Simulation summary

When the FeSi-type RuSi (001) surface (P213, no. 198) (9.5 Å thick) is calculated with DFT (PBEsol), the work function is 4.69 eV.
When the Ga2BAsSb2 (100) surface (Imm2, no. 44) (4.0 Å thick) is calculated with r2SCAN meta-GGA, the electron affinity is 3.88 eV.
We ran DFT (PBEsol) on a copper dopant on a nickel site (Cu_Ni) in IrNiAs (iridium nickel arsenide) (P4/nmm, no. 129) (doped with 25% copper) and found that its lattice constant a is 3.604 Å, its lattice constant c is 6.162 Å, its mean distance from the doped site to its 12 nearest neighbours is 2.609 Å and its change in volume per atom is 1.451 %.
When monoclinic ZrO2 (P21/c, no. 14) is calculated with vdW-DF-cx (remark: doubtful: it includes the strain energy of another functional's geometry), the formation energy is -3.68 eV per atom. In experiments on it, the formation enthalpy is -1097.5 kJ/mol (α, 298 K).
We ran PBE0@PBE on CsGaSe3 (P21/c) and found that its calculated band gap is 3.39 eV. Experimentally, it has a band gap of 2.17 eV (monoclinic, one-dimensional chains with diselenide units, powder, UV/vis diffuse reflectance).
We ran PBE0@PBE on the (010) face of TaNbO5 (tantalum niobium oxide) (Cm, no. 8) (3.9 Å thick) and found that its ionization potential is 8.33 eV.
When the (11-20) face of InAlO3 (indium aluminum oxide) (R3c, no. 161) (7.7 Å thick) is calculated with DFT-LDA, the mean distance to the nearest neighbour is 1.893 Å, the distance between the film's outermost nuclei is 6.926 Å and the shortest distance between two atoms is 1.793 Å.
We ran HSE06+D3(BJ) on Bi4Se3SI4 (Pm, no. 6) (remark: doubtful: it includes the strain energy of another functional's geometry) and found that its energy of mixing from BiSI and BiSeI in the Pnma structure is 2.217 meV/atom.
We ran PBE+D3(BJ) on a free-standing 2D crystal of 3R-WS2 (2 monolayers) and found that its mean distance to the nearest neighbour is 2.409 Å, its height between the outermost atoms is 9.222 Å and its mean spacing of the layers is 6.069 Å.
When Si2N2O (Imm2, no. 44) is calculated with DFT (PBE), the lattice constant a is 2.915 Å, the lattice constant b is 8.892 Å, the lattice constant c is 4.739 Å, the density is 2.709 g/cm³, the mean distance to the nearest neighbour is 1.677 Å and the mean distance from Si to its 4 nearest neighbours is 1.714 Å. In experiments on Si2N2O (orthorhombic, Cmc21), the density is 2.81 g/cm³ (theoretical (full) density).
We ran DFT (PBE) on the rock-salt SrO (110) surface (9.0 Å thick) (remark: doubtful: it includes the strain energy of another functional's geometry) and found that its surface energy is 1.18 J/m².
We ran DFT (PBE) on a silver dopant on a zinc site (Ag_Zn) (site 1 of 2) in Zn2HfSnO6 (zinc hafnium tin oxide) (R3, no. 146) (doped with 12.5% silver) and found that its net spin moment of the cell is 1 μB and its largest spin moment on one atom is 0.357 μB.